DFT results

BePb3Te3S (R3m, No. 160) was studied in PET-OMAD-S (machine-learned potential) (remark: without LO-TO splitting), where its top zone-centre optical mode equals 569 cm^-1.
Within DFT-PBEsol, Nb2BiS6 (C2/m, No. 12) (remark: without LO-TO splitting) is found to have a top zone-centre optical mode of 390 cm^-1.
ScAgCd2 (Fm-3m, No. 225) was studied in DFT-PBEsol (remark: without LO-TO splitting), where its top zone-centre optical mode equals 213 cm^-1.
Within PET-MAD-S 1.6 (machine-learned potential), Ba4Sn2SO7 (C2/m) (remark: without LO-TO splitting) is found to have a top zone-centre optical mode of 636 cm^-1.
Nb6MoPd (Cmmm, No. 65) was studied in MACE-MPA-0 (machine-learned potential) (remark: without LO-TO splitting), where its top zone-centre optical mode equals 220 cm^-1.
rock-salt InAs (Fm-3m, No. 225) was studied in GFN1-xTB (tight binding) (remark: without LO-TO splitting), where its top zone-centre optical mode equals 207 cm^-1. When InAs (F-43m) is measured, the highest zone-centre phonon is 215 cm⁻¹ (polycrystal, far-infrared reflectivity).
Within PET-MAD-S 1.6 (machine-learned potential), CaLaIr3Rh (R-3m) (remark: without LO-TO splitting) is found to have a top zone-centre optical mode of 223 cm^-1.
ZrIr2Pt (P4/mmm, No. 123) was studied in DFT-PBEsol (remark: without LO-TO splitting), where its top zone-centre optical mode equals 207 cm^-1.
Within PET-OMat-S (machine-learned potential), RhCuIn3 (I4mm) (remark: without LO-TO splitting) is found to have a top zone-centre optical mode of 161 cm^-1.
In3BiTe4 (I4/mmm, No. 139) was studied in PET-MAD-S 1.6 (machine-learned potential) (remark: without LO-TO splitting), where its top zone-centre optical mode equals 99 cm^-1.
In2HfC (P6_3/mmc, No. 194) was studied in DFT (LDA) (remark: without LO-TO splitting), where its top zone-centre optical mode equals 400 cm^-1.
Within r2SCAN+D3(BJ), Au2N2C2SO (Pm) (remark: without LO-TO splitting) is found to have a top zone-centre optical mode of 2295 cm^-1.
CaInSn (P6_3/mmc, No. 194) was studied in DFT-HSE06 (remark: without LO-TO splitting), where its top zone-centre optical mode equals 218 cm^-1.
RaAgSCl (P4/nmm, No. 129) was studied in PET-MAD-S 1.6 (machine-learned potential) (remark: without LO-TO splitting), where its top zone-centre optical mode equals 208 cm^-1.
C5FeO5 (C2/c, No. 15) was studied in rVV10 (remark: without LO-TO splitting), where its top zone-centre optical mode equals 2072 cm^-1. As measured, it has a highest zone-centre phonon of 2116 cm⁻¹ (120 K, Raman spectroscopy).
NpSe (Fm-3m, No. 225) was studied in DFT-HSE06 (remark: without LO-TO splitting), where its top zone-centre optical mode equals 194 cm^-1.
Cd5SeTe4 (I-4m2, No. 119) was studied in DFT-PBEsol (remark: without LO-TO splitting), where its top zone-centre optical mode equals 170 cm^-1.
Nb2CuAl3 (R-3m, No. 166) was studied in DFT-PBEsol (remark: without LO-TO splitting), where its top zone-centre optical mode equals 541 cm^-1.
Within PET-MAD-S 1.6+D3(BJ) (machine-learned potential), C3H5F5NNb (Pna21) (remark: without LO-TO splitting) is found to have a top zone-centre optical mode of 3156 cm^-1.
Within SevenNet-0 (machine-learned potential), SrIr3In2 (P6/mmm, No. 191) (remark: without LO-TO splitting) is found to have a top zone-centre optical mode of 161 cm^-1.
Within vdW-DF-cx, Rb2MgHgF6 (Fm-3m, No. 225) (remark: without LO-TO splitting) is found to have a top zone-centre optical mode of 490 cm^-1.
VPt5 (P4/mmm) was studied in DFT-r2SCAN (remark: without LO-TO splitting), where its top zone-centre optical mode equals 287 cm^-1.
CeRu2BP (Cmcm, No. 63) was studied in DFT-r2SCAN (remark: without LO-TO splitting), where its top zone-centre optical mode equals 818 cm^-1.
WCo4Al (F-43m) was studied in MACE-MPA-0 (machine-learned potential) (remark: without LO-TO splitting), where its top zone-centre optical mode equals 334 cm^-1.